Calculated properties

Mo2 Se3 Te1 in P3m1 (biaxial ε∥ = -1%, (0001) plane) was studied in HSE06, where its calculated Eg equals 1.06 eV. In experiments on Mo2 Se3 Te1 (alloy, P63/mmc), the optical gap is 1.42 eV (1 layer, photoluminescence peak).